Computed values

| compound | space group | case | theory | remark | result | experiment |
|---|---|---|---|---|---|---|
| Hf$_{2}$ZrSeTe$_{5}$ | P3m1, no. 156 | - | r2SCAN+D3(BJ) | - | lattice constant a 3.936 Å; lattice constant c 20.04 Å | - |
| Sc$_{2}$Ni$_{6}$Si (scandium nickel silicide) | C2/m, no. 12 | - | HSE06 | doubtful: it includes the strain energy of another functional's geometry | energy of formation -0.51 eV per atom | - |
| CoPd12In3 | P4/mmm | - | r2SCAN | - | density of states within about 0.4 eV of the Fermi level 0.750 states/eV per atom; spin polarisation near the Fermi level -10.01 %; largest spin moment on one atom 2.243 μB | - |
| copper(II) cyanamide | Cmcm, no. 63 | atomically thin sheet, 1 layer | LDA | doubtful: it includes the strain energy of another functional's geometry | energy of formation 0.32 eV per atom | - |
| manganous fluoride | Pbcn, no. 60 | point defect V$_{\mathrm{Mn}}^{0}$, 24-atom cell | r2SCAN+rVV10 | - | net spin moment of the cell 3 μB; largest spin moment on one atom 4.388 μB | - |
| Ag$_{4}$In$_{2}$SbAsSe$_{8}$ | Cm, no. 8 | - | PET-MAD-S 1.6 (machine-learned potential) | - | volume 27.9 Å³ per atom | - |
| TaCl$_{3}$Br | Immm, no. 71 | point defect Se$_{\mathrm{Br}}$, 1 in 8 | r2SCAN+D3(BJ) | - | net spin moment of the cell 1 μB; largest spin moment on one atom 0.291 μB | - |
| InGa2B2P5 | R3m | As substituting for P (site 5 of 5), 1 in 15 | r2SCAN | - | substitution energy 0.60 eV | - |
| WInO$_{4}$ (tungsten indium oxide) | P2$_{1}$/c, no. 14 | (010) slab, 7.2 Å film | HSE06 | - | work function 5.30 eV | - |
| double perovskite Ba$_{2}$MgMoO$_{6}$ | - | point defect Au$_{\mathrm{Mg}}$, 1 in 4 | r2SCAN | doubtful: two programs disagree under PBEsol | calculated widest gap near the Fermi level 0.226 eV | undoped Ba2MgMoO6 (Fm-3m): band gap = 2.7 eV (powder, diffuse reflectance) |
| Mg$_{3}$Ni$_{2}$O$_{6}$ (magnesium nickel oxide) | I4/mmm, no. 139 | - | PBEsol+DMFT | - | largest lasting moment of a d shell in the paramagnet 0.923 μB; largest instantaneous moment of a d shell 1.371 μB; mass enhancement of the quasiparticles 4.513 | - |
| Co-Fe compound CoFe | Pm$\bar{3}$m, no. 221 | (110) slab, 9.9 Å film | HSE12s | - | density of states within about 0.2 eV of the Fermi level 0.112 states/eV per atom; spin polarisation near the Fermi level 81.93 %; largest spin moment on one atom 3.494 μB | - |